DFT results

When the (11-20) surface of TiMo3Ga2C2 [P3m1] (4.5 Å film) is calculated with PET-MAD-S 1.6 (machine-learned potential), the E_surf is 2.44 J/m^2.
When Cr_Mn in Zr2VMnGe2 [P-4m2] (1/4 substitution) is calculated with PBEsol (remark: doubtful), the electronic density of states near the Fermi level (within about 0.4 eV) is 0.640 states/eV per atom, the DOS spin polarization near EF is 12.44 %, the cell spin magnetic moment is 4.148 μ_B and the largest local spin magnetic moment μ_spin is 2.313 μ_B.
We ran HISS on neutral V_Hf in a sheet of Hf2SnS6 (36 atoms per supercell) and found that its calculated largest energy gap near the Fermi level is 2.080 eV and its calculated energy separation between the highest filled and lowest empty states is 2.080 eV.
When Ba2Sr3Ca [Amm2] is calculated with LDA, the Ba5Ca–Sr5Ca mixing energy (P-62m endmembers as reference) is 6.035 meV per atom.
We ran HLE17 on CdZn3Se4 [Cm] and found that its calculated largest energy gap near the Fermi level is 1.936 eV and its calculated energy separation between the highest filled and lowest empty states is 1.936 eV. When CdZn3Se4 (alloy, F-43m) is measured, the band gap is 2.46 eV (film, 15 K, photoluminescence).
We ran r2SCAN on Mg2La2N2SO [Pm] and found that its calculated band gap is 1.04 eV.
When an isolated sheet of Zr2TiS6 [C2/m] (2-layer stack) is calculated with HISS, the electron affinity χ is 5.37 eV.
When neutral V_Te (next to 3 Ca and 3 Sr) in Sr2Ca3LaTe6 [C2/m] (36 atoms per supercell) is calculated with r2SCAN, the electronic density of states near the Fermi level (within about 0.4 eV) is 0.323 states/eV per atom.
When In_Y in Y2BiO2 [I4/mmm] (1/10 substitution) is calculated with r2SCAN, the lattice constant a is 3.860 angstrom, the lattice parameter c is 13.53 angstrom, the mean dopant–neighbour distance over the 4 closest atoms is 2.260 angstrom and the change in cell volume per atom is -0.081 %.
When the (10-10) surface plane of Sc3Pd2In3 [P-62m] (slab thickness = 6.4 Å) is calculated with HISS, the electron work function is 3.78 eV.
We ran r2SCAN+D3(BJ)-ATM on an isolated sheet of MoSSe [Pmmn] (2-layer stack) and found that its VBM depth below vacuum is 5.48 eV.
When a slab cut parallel to the (100) plane of La3B2N4 (~7 Å thick, outermost La replaced by Y) is calculated with PBEsol, the electron work function is 3.07 eV.
We ran HSE03 on ScAgZn4 [P6_3mc] and found that its calculated band gap is 0.00 eV.
We ran PBEsol+DMFT on ZrV2Ga4 [I4/mmm] and found that its largest lasting magnetic moment of any d shell in the paramagnetic regime is 0.227 μ_B, its maximum equal-time d-shell moment is 1.905 μ_B and its quasiparticle mass enhancement factor m*/mb is 1.233.
When the (010) surface plane of Rb2PdO2 [Immm] (slab thickness = 6.1 Å) is calculated with r2SCAN+D3(BJ)-ATM, the electron affinity χ is 0.54 eV.
We ran r2SCAN+rVV10 on neutral Li_i in Cs2LiBi [Cmcm] (32 atoms per supercell) and found that its calculated largest energy gap near the Fermi level is 0.903 eV and its calculated energy separation between the highest filled and lowest empty states is 0.000 eV.